Computed values

| formula | symmetry | case | experiment | functional | calculated band gap E_g [eV] |
|---|---|---|---|---|---|
| β-yttrium pyrosilicate | C2/m, no. 12 | (1 1 0) surface, 5.4 Å film | - | HSE06@PBE | 5.4 |
| γ-GaSe | R3m | sheet, 3 layers | GaSe (R3m): band gap 2.3 eV (film, doped, 3 layers, 77 K, Scanning tunnelling spectroscopy) | PBE0@PBE | 2.6 |
| InZrCN | P4/mmm, no. 123 | (1 1 0) surface, 9.3 Å film | - | LDA | 0.0 |
| rock-salt MgSe | Fm-3m | (110) surface, 7.8 Å film | bulk MgSe (zinc blende, F-43m): band gap 4.05 eV (300 K) | HSE06 | 2.2 |